Computed values

1. W3VCN in #44: PBEsol lowest optical phonon at the zone centre (negative if imaginary) 121.5 cm⁻¹
2. ScInGaN3 in #156: MACE-MPA-0 (machine-learned potential) volume 11.3 Å³ per atom
3. Cu2SnTe3 in #44, 4.5 GPa: r2SCAN lattice constant a 4.258 Å, lattice constant b 12.68 Å, lattice constant c 5.930 Å, density 6.522 g/cm³, mean distance to the nearest neighbour 2.544 Å, shortest distance from Te to its first shell of neighbours 2.504 Å; vs observed: Cu2SnTe3 (Imm2): a = 4.274, b = 12.833 Å (powder XRD, on the paper's own axes); Cu2SnTe3 (cubic, F-43m) at ambient pressure: density 6.29 g/cm³ (X-ray density from lattice parameters)
4. Mg2PbSiSb4 in #82, -1.6% (001) biaxial strain: r2SCAN lattice constant a 6.387 Å, lattice constant c 12.86 Å, density 4.880 g/cm³, mean distance to the nearest neighbour 2.679 Å, shortest distance from Si to its first shell of neighbours 2.581 Å, longest distance from Si to its first shell of neighbours 2.581 Å